triclinic Cs2Au2HfSe3S [P1]; r²SCAN; calculated electronic band gap: 1.4 eV
hexagonal GaAs [P63/mmc], fixed AlAs cell; DFT-LDA; calculated electronic band gap: 0.0 eV; vs observed: unstrained GaAs (cubic, F-43m): band gap = 1.4 eV (298 K)
tetragonal ordered W0.5Mo0.5Ge2 [P4/mmm]; HISS; calculated electronic band gap: 0.0 eV
triclinic PdPtSn2S8 [P-1]; rev-vdW-DF2; calculated electronic band gap: 0.4 eV
trigonal SnMgTe2 [P3m1]; HSE; calculated electronic band gap: 0.3 eV
orthorhombic Mg3Al [Fmmm]; HSE; calculated electronic band gap: 0.0 eV
rhombohedral CdGaSbSe [R3m], (0001) plane strained biaxially by -3%, remaining dimensions unchanged; GGA-PBEsol; calculated electronic band gap: 0.2 eV
tetragonal TaAg3Zn2 [P4/mmm]; HSE; calculated electronic band gap: 0.0 eV
RbKMgH4 [I4mm], at 10 GPa; HSE; calculated electronic band gap: 4.9 eV
PbCdSe2 [R-3m], +1% uniaxial strain along [0001]; HSE; calculated electronic band gap: 1.0 eV
tetragonal Rb2AgNbO4 [I-42m]; HSE; calculated electronic band gap: 3.3 eV
monoclinic ZnSbAs2 [Cm], fixed SnSbAs2 cell; HISS; calculated electronic band gap: 0.0 eV
Sr2MgMoO6 [Fm-3m]; r²SCAN; calculated electronic band gap: 2.4 eV; vs observed: Sr2MgMoO6 (I4/m): band gap = 2.7 eV (powder, diffuse reflectance)
cubic BaSiF6 [Fm-3m], +1.5% (001) biaxial strain; vdW-DF-cx; calculated electronic band gap: 6.8 eV
ZrSn2S3Se3 [P3m1], -0.5% biaxial strain in the (0001) plane; DD-r²SCANH; calculated electronic band gap: 1.4 eV
RbAgCaH4 [I4mm]; evGW0@r²SCAN; calculated electronic band gap: 3.3 eV
orthorhombic V5Pd [Cmmm]; HSE03; calculated electronic band gap: 0.0 eV
monoclinic In4HfO8 [C2/m]; HSE; calculated electronic band gap: 3.2 eV
tetragonal ordered LaW2Si0.5Ge1.5C [I4mm], uniaxial [110] strain of +0.8%; rev-vdW-DF2; calculated electronic band gap: 0.0 eV
monoclinic ordered Sc0.375In0.375Al0.25N [P2/m]; HSE; calculated electronic band gap: 3.1 eV
trigonal SrMgAu2Si2 [P-3m1]; HSEsol+SOC; calculated electronic band gap: 0.0 eV
cubic NbRuAs [F-43m]; r²SCAN; calculated electronic band gap: 0.6 eV
orthorhombic ordered MgS0.6Te0.4 [Imm2]; PBEsol+D3(BJ); calculated electronic band gap: 1.8 eV
monoclinic LiTeO3F [C2/m]; DD-r²SCANH; calculated electronic band gap: 6.5 eV